With r2SCAN linear response, Monte Carlo, we obtain for rhombohedral Fe5HfS8 (space group R-3m, No. 166) a Curie temperature from linear response of 444 K.
With the learned potential PET-MAD, at its own relaxed structure and not DFT's, we obtain for Ti2MoTc (space group Fm-3m) a MLIP-relaxed volume of 15.37 Å3/atom, a formation energy ΔE_f with structures relaxed and evaluated by a machine-learned interatomic potential of -0.278 eV/atom and an energy relative to competing phases from a machine-learning potential at its own optimized geometries of 109 meV per atom.
With r2SCAN, we obtain for RhCd2H (space group P4/mmm) a modulus of rigidity (G) of 31 GPa and a modulus of elasticity of 82 GPa.
With HSE06, we obtain for tetragonal Cs2MgSiO4 (space group I-4, No. 82) a theoretical smallest direct band-gap energy E_g,dir of 6.00 eV.
Calculations on orthorhombic Nb3Ru (space group Cmmm, No. 65) with r2SCAN yield a magnetic moment of 0.00 μB per atom.
With r2SCAN, we obtain for FePt5Ga2 (space group Cmmm) a ΔE_f of -0.50 eV/atom.
Calculations on trigonal palladium metaarsenate (space group P-31m, No. 162) with HSE06 yield a ΔE_f of -1.02 eV/atom.
With r2SCAN, we obtain for orthorhombic Rb2Tl7Br9 (space group Amm2, No. 38) a volume per atom of 42.3 Å3/atom.
Calculations on monoclinic CaBr2·2H2O (space group C2/m, No. 12) with r2SCAN+D3 yield a volume per atom of 16.5 Å3/atom.
With r2SCAN+rVV10, we obtain for triclinic NdReB2O8 (space group P-1, No. 2) (remark: 4f moments left out) a magnetic moment of 0.00 μB per atom.
Calculations on orthorhombic silver aluminate (space group Pna2_1, No. 33) with PBE yield a volume per atom of 13.2 Å3/atom. In the lab, it shows a volume of 12.73 Å³/atom (diffraction).
Calculations on RbAuO (space group I4/mmm) with r2SCAN+rVV10 yield a theoretical density of 7.08 g/cm^3, an energy relative to competing phases of -48 meV per atom and a cohesion energy of 3.43 eV/atom.
With r2SCAN0, we obtain for GaPO4 (space group C2221) a volume per atom of 14.1 Å3/atom. As measured, it has a volume of 13.89 Å³/atom (diffraction).
Calculations on orthorhombic barium zirconium sulfide (space group Cmc2_1, No. 36) with r2SCAN yield a theoretical density of 4.13 g/cm^3, an energy relative to competing phases of 77 meV per atom and a cohesion energy of 5.37 eV/atom.
Calculations on CuFeSiO4 (space group I-4) with r2SCAN+rVV10 yield a theoretical density of 4.09 g/cm^3, an energy relative to competing phases of 143 meV per atom and a cohesion energy of 5.51 eV/atom.
With r2SCAN+rVV10, we obtain for monoclinic La4O4Te3I4 (space group P2, No. 3) a ΔE_f of -2.44 eV/atom.
Calculations on hexagonal Y5Bi3 (space group P6_3/mcm, No. 193) with r2SCAN yield a theoretical density of 7.63 g/cm^3, a cohesion energy of 4.29 eV/atom and a D(E_F) of 0.59 per eV per atom.
Calculations on CoGeF6 (space group R-3) with r2SCAN+U yield a theoretical smallest direct band-gap energy E_g,dir of 4.13 eV.
Calculations on (PH3S)(PH3Se) (space group P1) with r2SCAN+D4 yield a volume per atom of 15.3 Å3/atom.
With an optimally tuned hybrid with spin-orbit coupling, we obtain for SrCdSiS4 (space group I-4) a theoretical band gap of 3.94 eV. When SrCdSiS4 (orthorhombic layered, Ama2) is measured, the band gap is 3.61 eV (powder, UV-vis-NIR diffuse reflectance).
With PBE, we obtain for hexagonal Ca2Pd9B6 (space group P6/mmm, No. 191) a ΔE_f of -0.28 eV/atom.
With r2SCAN, we obtain for Tl3GdO4 (space group R-3m) a maximum magnetic moment on an individual atom of 6.85 Bohr magnetons, a saturation magnetization of 0.00 T and a magnetic energy difference ΔE = E_other − E_FM (lowest-energy other order) of -5 meV per magnetic atom.
With r2SCAN+U, we obtain for orthorhombic V2O3(OH) (space group Pmc2_1, No. 26) a theoretical density of 4.08 g/cm^3 and an energy relative to competing phases of 9 meV per atom.
With r2SCAN+U, we obtain for monoclinic Li4AgFeCl8 (space group C2/m, No. 12) a volume per atom of 19.5 Å3/atom.